Calculated properties

Co1 Mo1 Ni2 Si5 in No. 44, +2% biaxial strain in the (100) plane by r²SCAN → cell parameter a 3.734 Å, unit-cell edge length b 3.865 Å, c 17.01 Å, crystallographic density D_x 5.583 g/cm3, mean distance to the closest neighbouring atom 2.332 Å, shortest Co–neighbor distance in the first coordination shell 2.291 Å
Ba1 La2 Mn1 S5 in No. 140, spins alternating (101) planes by GGA-PBEsol → highest spin magnetic moment among all atomic sites 3.801 Bohr magnetons, energy relative to the FM-initialized state -76.14 meV per Mn atom; vs experiment: Ba1 La2 Mn1 S5 (I4/mcm): ordered moment 4.21 μB (for Mn, 7 K, powder neutron diffraction)
Co2 Cu3 Ni3 in No. 6 by GGA-PBEsol → mean atomic volume 10.7 Å³ per atom
Co4 Fe1 Ru1 in No. 47, on the lattice of RuFeIr4 by GGA-PBEsol (remark: doubtful) → E_MCA (positive: easy axis, negative: easy plane) -0.146 meV atom⁻¹, K_u -1.735 MJ/m³
Cu4Co8Sn3Si in R-3m, at 8 GPa by GGA-PBEsol → net spin moment 0.02 Bohr magnetons per atom
Co3 Cu2 Ni1 in No. 12, on the lattice of Co3Cu2Al by GGA-PBEsol → mean distance to the closest neighbouring atom 2.467 Å, average Ni-site bond length (12 nearest neighbors) 2.508 Å
VCrP8 in C2, on the lattice of TiCrP8 by MS-PBEl → net spin moment 0.18 Bohr magnetons per atom
ordered ZnTe0.25S0.25Se0.5 in No. 6, Pm order with 62% unlike pairs by r²SCAN → mean atomic volume 23.3 Å³ per atom